Computed values

Ta2NbSi6 in C222 by PBEsol → V/N 14 Å³ per atom
CdAs$_{2}$ in I4$_{1}$22, (001) biaxial strain, ε = +2% by PBEsol+D3(BJ) → V/N 24 Å³ per atom
ordered AlP$_{0.5}$As$_{0.5}$ in R3m by LDA → V/N 21 Å³ per atom
LuAgO$_{2}$ in R$\bar{3}$m by PET-MAD-S 1.6+D3(BJ) (machine-learned potential) → V/N 13 Å³ per atom
SnGeSb$_{4}$Te$_{8}$ in Cm by PBEsol → V/N 32 Å³ per atom
MoSSe in P$\bar{6}$m2, [0001] axis strained uniaxially by +0.5% by LDA → V/N 18 Å³ per atom
LaCuPb in P63/mmc by PET-OMat-S (machine-learned potential) → V/N 26 Å³ per atom
CSi$_{3}$ in P3m1 by PET-OMat-S (machine-learned potential) → V/N 15 Å³ per atom
Ni$_{2}$P in P$\bar{6}$2m, [0001] axis strained uniaxially by -1.2% by PBE → V/N 11 Å³ per atom; vs measured: unstrained Ni2P (P-62m): volume = 11.17 Å³/atom (diffraction)
ordered Cd$_{0.5}$Zn$_{0.5}$S in P3m1, (10$\bar{1}$0) biaxial strain, ε = -1.2% by Stillinger-Weber (force field) → V/N 22 Å³ per atom
ordered HgS$_{0.5}$Se$_{0.5}$ in P3m1 by MACE-MPA-0 (machine-learned potential) → V/N 29 Å³ per atom
ordered Zr$_{0.5}$Ti$_{0.5}$Si in Pmn2$_{1}$ by PET-OMAD-S (machine-learned potential) → V/N 16 Å³ per atom
rock-salt NaBr by MACE-MPA-0 (machine-learned potential) → V/N 28 Å³ per atom; vs measured: volume = 26.64 Å³/atom (diffraction)
ordered Ta$_{1.5}$Nb$_{0.5}$O$_{5}$ in Pm, [010] axis strained uniaxially by -1% by PBE → V/N 14 Å³ per atom
Tb3Ni3Bi4 in I-43d by PBE → V/N 23 Å³ per atom
tiemannite (HgSe) by PBEsol+D3(BJ)-ATM → V/N 28 Å³ per atom; vs measured: volume = 28.15 Å³/atom (diffraction)